Sn2S3Se [P3m1], +2% biaxial strain in the (0001) plane by PBE0@PBE -> calculated direct band gap 2.435 eV
tetragonal HgMg<sub>2</sub>SeTe<sub>2</sub> [I-4m2] by MS2 -> calculated direct band gap 1.085 eV
ordered MoS<sub>0.5</sub>Se<sub>1.5</sub>, two-dimensional (2D) nanosheet by DFT-PBE -> calculated direct band gap 1.603 eV
barium hexafluorostannate [R-3], +1.5% biaxial strain in the (0001) plane, other dimensions held by HSE06@PBE -> calculated direct band gap 7.643 eV
β-cristobalite silicon(IV) oxide [I-42d], +1% biaxial strain in the (001) plane, other dimensions held by GW (G₀W₀@PBE) -> calculated direct band gap 8.781 eV; vs lab value: unstrained SiO2 (P42/mnm): optical gap 8.75 eV (single crystal, 290 K, optical absorption threshold)
C-type yttrium sesquioxide, at 8 GPa by HSE06@PBE -> calculated direct band gap 6.045 eV; vs lab value: Y2O3 (Ia-3) at ambient pressure: band gap 5.6 eV (approximate)
rhombohedral KSbS<sub>2</sub> [R-3m], on the lattice of KYS2 by DFT-PBE -> calculated direct band gap 1.391 eV; vs lab value: unstrained KSbS2 (C2/c): band gap 1.67 eV (polycrystal, 300 K, database entry flagged as not calculated)
rhombohedral PbTiCl<sub>6</sub> [R3] by rev-vdW-DF2 -> calculated direct band gap 2.025 eV
rock-salt lithium chloride [Fm-3m] by GW (G₀W₀@PBE) -> calculated direct band gap 8.943 eV; vs lab value: band gap 9.5 eV (NaCl structure, approximate value)
rhombohedral NaAgNb<sub>2</sub>O<sub>6</sub> [R3], at 2 GPa by HSE06@PBE -> calculated direct band gap 3.968 eV
monoclinic WSSe [Cm], +3% uniaxial strain along [010], other dimensions held by HSE06@PBE -> calculated direct band gap 1.952 eV; vs lab value: WSSe (alloy, P63/mmc): optical gap 1.77 eV (1 layer, micro-photoluminescence peak)
tetragonal Ba<sub>3</sub>In<sub>2</sub>O<sub>6</sub> [I4/mmm], -0.8% biaxial strain in the (100) plane by PBEsol0 -> calculated direct band gap 3.441 eV
SnBrI, sheet, on the lattice of PbBrI by HSE06@PBE -> calculated direct band gap 3.311 eV
rhombohedral InAlPAs [R3m] by HSE06@PBE -> calculated direct band gap 1.505 eV
rhombohedral GaAlAsSb [R3m], +1.5% shear strain between [1-100] and [11-20] by DFT-r2SCAN -> calculated direct band gap 0.834 eV
W<sub>2</sub>MoSe<sub>6</sub>, two-dimensional (2D) nanosheet by DFT-PBE -> calculated direct band gap 1.615 eV